Calculated properties

Crystal, Symmetry, Case, Method, Remark, Theoretical bandgap energy [eV], measured
VCu3, I4/mmm, -, r²SCAN, -, 0.00, -
Pb3GeSe4, C2/m, -, PBE0-1/3, -, 1.30, -
BrGaS, "Pmn2₁, no. 31", "ultrathin sheet, 1 ML", HSE06+D3, -, 3.69, -
V3Mo, Fm-3m, "(110) surface, 8.5 Å film", HSE06, -, 0.00, -
BaMg, "Pmma, no. 51", -, BEEF-vdW, -, 0.00, -
BiInSn, "P3m1, no. 156", "(112̄0) face, 5.1 Å thick", HSE06, -, 0.00, -
CaIrP, "P2₁3, no. 198", "(001) face, 6.1 Å thick", r²SCAN, -, 0.00, -
InMg₂SnSr, "I4mm, no. 107", "(100) face, 7.0 Å thick", BEEF-vdW, -, 0.00, -
Cd₂Hg₂STe₃, "R3m, no. 160", "(112̄0) face, 6.7 Å thick", HSE06, -, 1.70, -
Li₂N₂U, "P3̄m1, no. 164", -, r²SCAN+SOC, -, 0.00, -
Ge₄Hf₂Ta₄TiV, "Amm2, no. 38", -, MS2, -, 0.00, -
CuSeTl, "P4/nmm, no. 129", "ultrathin sheet, 1 ML", HSE12s, -, 1.33, "CuSeTl (P4/nmm): band gap 0.56 eV (polycrystal, doped, Arrhenius fit of Hall carrier density)"
ZrBi, P213, "(001) surface, 8.6 Å film", r²SCAN+rVV10+SOC, -, 0.00, -
AlCoIrMg, "F4̄3m, no. 216", "(110) face, 12.6 Å thick", HSE06, -, 0.00, -
AgClCs₂, "Cmcm, no. 63", "(001) face, 4.9 Å thick", r²SCAN, -, 0.85, -
Hf₂STe₃, "C2/m, no. 12", -, HSE12, doubtful, 0.24, -